How well do first-principles methods describe TmRu3B2 (P6/mmm)?

### Volume
| source | value | notes |
|---|---|---|
| GGA-PBE | 13.09 Å³/atom | calculated |
| r²SCAN | 12.88 Å³/atom | calculated |
| lab | 12.97 Å³/atom | diffraction |